First-principles data

* Sn₄Ge₄SeTe₇ [P1], neutral Se_Ge center (site 1 of 4), cell size N_atoms = 32: HSE06 calculated largest energy gap near the Fermi level 0.335 eV, calculated energy of the lowest unoccupied state relative to the highest occupied state 0.000 eV
* GdAlO3 perovskite [Pnma]: HSE06 calculated largest energy gap near the Fermi level 6.810 eV, calculated energy of the lowest unoccupied state relative to the highest occupied state 6.810 eV, highest spin magnetic moment among all atomic sites 6.847 Bohr magnetons [lab value: optical gap = 7.08 eV (host exciton energy), ordered moment = 6.1 μB (for Gd, below 0.83 of the Néel temperature, neutron diffraction)]
* HfGeO₄ [C2/c], Ta_Hf center, 1/4 substitution: DD-PBE0 calculated largest energy gap near the Fermi level 3.662 eV, calculated energy of the lowest unoccupied state relative to the highest occupied state 2.523 eV, net magnetic moment of the simulation cell (spin only) 1 Bohr magnetons, highest spin magnetic moment among all atomic sites 0.765 Bohr magnetons
* Rb₂SnSb₂ [C2/c]: r2SCANh calculated largest energy gap near the Fermi level 1.311 eV, calculated energy of the lowest unoccupied state relative to the highest occupied state 1.311 eV